According to r2SCAN, Mg4SnTaN6 (10-1) (C2) has a workfunction of 4.20 eV.
At the a hybrid's calculation of manganese's light (HSE06 ΔSCF on r²SCAN+U's structure, scaled to measurement) level, CaCdBe(SO4)F4 (I-4m2) (ion: Mn2+, site: Ca) shows an emission energy Eem of Mn²⁺ of 2.68 eV.
According to r2SCAN, Sc3Zr7W2N12 (C2/m) has a D_calc of 7.87 g cm⁻³, a cohesive energy of 6.93 eV/atom and a N(EF) of 0.271 per eV per atom.
According to r²SCAN+rVV10, LiGaSiTeSe3 (P1) has a G-modulus of 18 GPa and an elastic modulus (E) of 45 GPa.
According to r2SCAN, Zr3In2C2Bi2 (R-3m) has a formation energy per atom of -0.58 eV/atom.
At the r²SCAN+rVV10 level, ordered Ba0.5Sr0.5O2 (11-2) (C2/m) shows a semilocal IP of 3.70 eV and a depth of the conduction band minimum below the vacuum level in semilocal DFT of 0.80 eV.
According to r2SCAN, SmNb4S8 (P63/mmc) has a formation energy per atom of -1.55 eV/atom.
At the PBEsol level, LiHf3NiPt2AlSn2 (Imm2) shows a formation energy per atom of -0.82 eV/atom.
At the r²SCAN+rVV10 level, the (230) surface of CuHgZnAlTe4 (Pc) shows a γ_surf of 0.42 J/m2.
At the r2SCAN level, PdInSn (Cmce) shows a formation energy per atom of -0.42 eV/atom.
At the r2SCAN level, the (101) face of stannic selenide (SnSe2) (I-42d) shows a hydrogen adsorption energy calculated with the r²SCAN functional of -0.49 eV.
At the r2SCAN level, Fe3Ru2Si3 (P63/mcm) shows a formation energy per atom of -0.24 eV/atom.
At the a learned potential, on slabs that it relaxed and DFT didn't level, KCu2GeSe4 (I-42m) shows an area-weighted surface energy of the Wulff shape (MLIP-relaxed slabs, no DFT relaxation) of 0.28 J/m2, a relative area of the predominant {hkl} family on the equilibrium crystal shape (ECS), from MLIP-optimized slabs without DFT reoptimization of 41 %, a flatness of the Wulff polyhedron based on surface slabs relaxed only with a machine-learned force field of 1, a Wulff shape elongation (MLIP-relaxed slabs, no DFT relaxation) of 1.26 and a Wulff shape sphericity (MLIP-relaxed slabs, no DFT relaxation) of 0.89.
At the HSE06 level, Ti12O23(O2) (Cm) shows a magnetic moment of 0.00 μ_B/atom.
At the r2SCAN level, InGa2Al3As6 (C222) shows a D_calc of 4.58 g cm⁻³, an energy relative to competing phases of 11 meV/atom and a cohesive energy of 3.52 eV/atom.
At the r²SCAN+D4 level, H2Si2O3 (R3m) shows an incompressibility of 41 GPa.
At the PBEsol level, TaNi2Be (11-21) (P63/mmc) (no spin) shows a workfunction of 4.63 eV.
According to r2SCAN, In2VO4(AsO4) (Pmc21) has a magnetic moment of 0.00 μ_B/atom.
According to r2SCAN, LiSc8(NH)(NH2)3F20 (P1) has a D_calc of 2.79 g cm⁻³, an energy relative to competing phases of 35 meV/atom and a cohesive energy of 5.26 eV/atom.
According to r²SCAN+rVV10, Mg2Cd5Sb2Te4 (C2/c) has a D_calc of 5.37 g cm⁻³, an energy relative to competing phases of 18 meV/atom and a cohesive energy of 2.47 eV/atom.
At the HSE06 level, K8Na7RuC16 (Pm) shows a computed bandgap energy of 2.28 eV.
According to r2SCAN, TlTi2CO2 (0001) (P63/mmc) has a γ_surf of 0.14 J/m2.
At the r2SCAN level, CuPt2S4 (Fd-3m) shows a formation energy per atom of -0.40 eV/atom.
According to r2SCAN, NiPb (P4/nmm) has a volume per atom of 20.8 Å³/atom.